DFT results

Compound & Space group & Case & Functional & Result & lab value \\
\hline
MgZnSe2 & I-42d & - & GGA-PBEsol & lattice parameter along the a axis 5.806 Å; c-axis length 11.50 Å; volumetric mass density 4.242 g/cc; mean nearest-neighbour distance 2.478 Å & - \\
Ag5Al6 & Immm & at 3 GPa & GGA-PBEsol & lattice parameter along the a axis 4.220 Å; lattice parameter b 6.789 Å; c-axis length 12.51 Å; volumetric mass density 6.500 g/cc; mean nearest-neighbour distance 2.659 Å; shortest bond length from Al to its first coordination sphere 2.629 Å & - \\
Au6InSb & Pmm2 & - & r²SCAN & lattice parameter along the a axis 4.950 Å; lattice parameter b 5.980 Å; c-axis length 5.112 Å; volumetric mass density 15.56 g/cc; mean nearest-neighbour distance 2.915 Å; shortest bond length from Sb to its first coordination sphere 2.900 Å & - \\
Ru$_6$Co$_6$CuNi$_3$ & Fmm2, no. 42 & - & r²SCAN & lattice parameter along the a axis 8.347 Å; lattice parameter b 10.33 Å; c-axis length 8.917 Å; volumetric mass density 10.37 g/cc; mean nearest-neighbour distance 2.521 Å & - \\
KTmS$_2$ & R$\bar{3}$m, no. 166 & - & GGA-PBEsol & lattice parameter along the a axis 3.975 Å; c-axis length 21.59 Å; volumetric mass density 4.590 g/cc; mean nearest-neighbour distance 2.819 Å & a = 3.976 Å (single crystal, single-crystal X-ray diffraction) \\
orthorhombic chromium monoboride & - & - & r²SCAN & lattice parameter along the a axis 2.904 Å; lattice parameter b 7.794 Å; c-axis length 2.901 Å; volumetric mass density 6.352 g/cc; mean nearest-neighbour distance 1.958 Å; shortest bond length from B to its first coordination sphere 1.770 Å & a = 2.969, b = 7.858, c = 2.932 Å (diffraction, on the paper's own axes), density 6.17 g/cm³ (orthorhombic) \\
triclinic Ba2LaRuO6 & P-1 & - & r²SCAN & lattice parameter along the a axis 6.025 Å; lattice parameter b 6.025 Å; c-axis length 6.058 Å; volumetric mass density 6.468 g/cc; mean nearest-neighbour distance 2.160 Å & - \\
C18H16N2O4 & P-1 & - & HSE06+D3 & lattice parameter along the a axis 5.736 Å; lattice parameter b 7.938 Å; c-axis length 8.779 Å; volumetric mass density 1.415 g/cc; mean nearest-neighbour distance 1.121 Å; shortest bond length from C to its first coordination sphere 1.081 Å & a = 5.741, b = 8.219, c = 8.838 Å (single crystal, 293 K, single-crystal X-ray diffraction, on the paper's own axes) \\
RbSmO$_2$ & R$\bar{3}$m, no. 166 & -1.5% strain applied along the [0001] axis & GGA-PBEsol & lattice parameter along the a axis 3.567 Å; c-axis length 18.99 Å; volumetric mass density 6.378 g/cc; mean nearest-neighbour distance 2.486 Å; shortest bond length from Sm to its first coordination sphere 2.349 Å; longest Sm bond length in the first coordination shell 2.349 Å & unstrained RbSmO2 (R-3m): a = 3.595, c = 19.55 Å (diffraction) \\
Zr$_6$Co$_4$AgAu & I4/mmm, no. 139 & -0.5% strain applied along the [001] axis & r²SCAN & lattice parameter along the a axis 4.476 Å; c-axis length 20.55 Å; volumetric mass density 8.773 g/cc; mean nearest-neighbour distance 2.753 Å; shortest bond length from Zr to its first coordination sphere 2.693 Å; longest Zr bond length in the first coordination shell 3.165 Å & - \\
CdAsI & P21/m & +1.5% biaxial strain in the (001) plane & rVV10 & lattice parameter along the a axis 4.594 Å; lattice parameter b 4.221 Å; c-axis length 11.11 Å; volumetric mass density 4.953 g/cc; mean nearest-neighbour distance 2.708 Å; shortest bond length from Cd to its first coordination sphere 2.701 Å & - \\
V$_3$Cr$_3$Sb$_2$ & R32, no. 155 & external pressure of 10 GPa & r²SCAN & lattice parameter along the a axis 6.714 Å; c-axis length 8.238 Å; volumetric mass density 8.556 g/cc; mean nearest-neighbour distance 2.440 Å; shortest bond length from Sb to its first coordination sphere 2.636 Å; longest Sb bond length in the first coordination shell 2.678 Å & - \\
Lu2AlNbO7 & Cm & -0.8% biaxial strain in the (001) plane & r²SCAN & lattice parameter along the a axis 6.613 Å; lattice parameter b 9.096 Å; c-axis length 5.236 Å; volumetric mass density 6.241 g/cc; mean nearest-neighbour distance 1.875 Å; shortest bond length from Al to its first coordination sphere 1.769 Å & - \\
Bi$_2$YInO$_6$ & Pc, no. 7 & - & r²SCAN & lattice parameter along the a axis 5.702 Å; lattice parameter b 6.088 Å; c-axis length 10.17 Å; volumetric mass density 8.062 g/cc; mean nearest-neighbour distance 2.190 Å; ∠(a, c) of the conventional cell 123.1 ° & - \\
Ga7N5P2 & I-4m2 & +1% uniaxial strain along [001] & r²SCAN & lattice parameter along the a axis 3.385 Å; c-axis length 33.37 Å; volumetric mass density 5.387 g/cc; mean nearest-neighbour distance 2.038 Å; shortest bond length from P to its first coordination sphere 2.265 Å; longest P bond length in the first coordination shell 2.265 Å & - \\
C$_6$H$_{18}$N$_8$O$_6$S$_2$ & P$\bar{1}$, no. 2 & -3.6% (001) biaxial strain & HSE06+D3 & lattice parameter along the a axis 6.748 Å; lattice parameter b 6.905 Å; c-axis length 7.938 Å; volumetric mass density 1.729 g/cc; mean nearest-neighbour distance 1.108 Å; shortest bond length from N to its first coordination sphere 1.012 Å & - \\
Ba$_2$MgF$_6$ & I4/mmm, no. 139 & - & HSE06 & lattice parameter along the a axis 4.042 Å; c-axis length 16.54 Å; volumetric mass density 5.076 g/cc; mean nearest-neighbour distance 2.245 Å; shortest bond length from Ba to its first coordination sphere 2.594 Å; longest Ba bond length in the first coordination shell 3.221 Å & - \\
NaCrHfO$_4$ & Pmc2$_1$, no. 26 & - & PBE+U & lattice parameter along the a axis 3.124 Å; lattice parameter b 11.04 Å; c-axis length 9.394 Å & - \\
HfTaSnTe$_6$ & P3m1, no. 156 & +3% strain applied along the [11$\bar{2}$0] axis & r2SCAN+D3(BJ) & lattice parameter along the a axis 3.937 Å; c-axis length 20.16 Å; volumetric mass density 7.494 g/cc; mean nearest-neighbour distance 2.865 Å; shortest bond length from Te to its first coordination sphere 2.825 Å; longest Te bond length in the first coordination shell 2.921 Å & - \\
Ga$_2$SiO$_5$ & Pnma, no. 62 & external pressure of 3 GPa & r²SCAN & lattice parameter along the a axis 7.812 Å; lattice parameter b 5.926 Å; c-axis length 7.665 Å; volumetric mass density 4.634 g/cc; mean nearest-neighbour distance 1.701 Å; shortest bond length from Si to its first coordination sphere 1.580 Å & - \\
CsMg$_2$Cu$_2$As$_3$ & Pmmm, no. 47 & - & r²SCAN & lattice parameter along the a axis 3.953 Å; lattice parameter b 4.355 Å; c-axis length 10.89 Å; volumetric mass density 4.722 g/cc; mean nearest-neighbour distance 2.685 Å; shortest bond length from Mg to its first coordination sphere 2.558 Å & - \\
In2Ga3As2Bi3 & Imm2 & -0.75% biaxial strain in the (001) plane & r²SCAN & lattice parameter along the a axis 4.371 Å; lattice parameter b 4.382 Å; c-axis length 31.63 Å; volumetric mass density 6.665 g/cc; mean nearest-neighbour distance 2.659 Å; shortest bond length from In to its first coordination sphere 2.665 Å & - \\
Ti$_2$VPtN & P4/mmm, no. 123 & -1% (110) biaxial strain & r²SCAN & lattice parameter along the a axis 4.122 Å; c-axis length 3.805 Å; volumetric mass density 9.142 g/cc; mean nearest-neighbour distance 2.146 Å; shortest bond length from N to its first coordination sphere 1.902 Å; longest N bond length in the first coordination shell 2.061 Å & - \\
orthorhombic monobasic potassium phosphate & - & - & HSE06 & lattice parameter along the a axis 10.60 Å; lattice parameter b 10.69 Å; c-axis length 7.019 Å; volumetric mass density 2.272 g/cc; mean nearest-neighbour distance 1.429 Å & a = 10.44, b = 10.53, c = 6.9 Å (diffraction, on the paper's own axes); KH2PO4 (tetragonal, I-42d): density 2.3 g/cm³ \\
Sc$_2$Cu$_2$Al$_2$InSn & Cmmm, no. 65 & +2.25% (100) biaxial strain & r²SCAN & lattice parameter along the a axis 8.087 Å; lattice parameter b 8.508 Å; c-axis length 4.245 Å; volumetric mass density 5.737 g/cc; mean nearest-neighbour distance 2.901 Å; shortest bond length from Sc to its first coordination sphere 2.932 Å & - \\
In$_4$N$_2$AsSb & P$\bar{4}$m2, no. 115 & - & r²SCAN & lattice parameter along the a axis 3.943 Å; c-axis length 11.66 Å; volumetric mass density 6.264 g/cc; mean nearest-neighbour distance 2.359 Å; shortest bond length from As to its first coordination sphere 2.575 Å; longest As bond length in the first coordination shell 2.575 Å & - \\
C$_{10}$H$_6$O$_6$ & C2/c, no. 15 & external pressure of 1.5 GPa & r2SCAN+D3(BJ) & lattice parameter along the a axis 12.52 Å; volumetric mass density 1.856 g/cc; mean nearest-neighbour distance 1.172 Å; longest H bond length in the first coordination shell 1.076 Å & C10H6O6 (C2/c): a = 13.226, b = 6.747, c = 10.358 Å (296 K, X-ray diffraction, on the paper's own axes) \\
Gd2CN2O2 & P-3m1 & +1.5% biaxial strain in the (0001) plane & GGA-PBEsol & lattice parameter along the a axis 3.809 Å; c-axis length 8.068 Å; volumetric mass density 6.330 g/cc; mean nearest-neighbour distance 1.825 Å; shortest bond length from C to its first coordination sphere 1.234 Å; longest C bond length in the first coordination shell 1.234 Å & unstrained Gd2CN2O2 (P-3m1): a = 3.781 Å (powder X-ray diffraction) \\
post-aragonite strontium carbonate & Pmmn, no. 59 & - & HSE06 & lattice parameter along the a axis 5.128 Å; lattice parameter b 5.202 Å; c-axis length 4.456 Å; volumetric mass density 4.125 g/cc; mean nearest-neighbour distance 1.550 Å & SrCO3 (strontianite, Pnma): density 3.7 g/cm³ (298 K) \\
MgSn$_5$O$_6$ & P4mm, no. 99 & +2% (001) biaxial strain & r2SCAN+D3(BJ) & lattice parameter along the a axis 3.896 Å; c-axis length 13.95 Å; volumetric mass density 5.596 g/cc; mean nearest-neighbour distance 2.176 Å; shortest bond length from Mg to its first coordination sphere 1.986 Å; longest Mg bond length in the first coordination shell 1.986 Å & - \\
AuPd2CuSn2 & P3m1 & -0.5% uniaxial strain along [1-100] & r²SCAN & lattice parameter along the a axis 4.527 Å; c-axis length 5.750 Å; volumetric mass density 11.52 g/cc; mean nearest-neighbour distance 2.686 Å; longest Cu bond length in the first coordination shell 3.554 Å; mean ε$_{trans}$ 0.489 % & - \\
SnTe$_2$ (tin ditelluride) & Pa$\bar{3}$, no. 205 & -1.5% (111) biaxial strain & r²SCAN & lattice parameter along the a axis 7.587 Å; volumetric mass density 5.693 g/cc; mean nearest-neighbour distance 2.912 Å; shortest bond length from Sn to its first coordination sphere 3.174 Å; longest Sn bond length in the first coordination shell 3.214 Å; out-of-plane strain ε$_⊥$ for the (111) orientation 2.378 % & - \\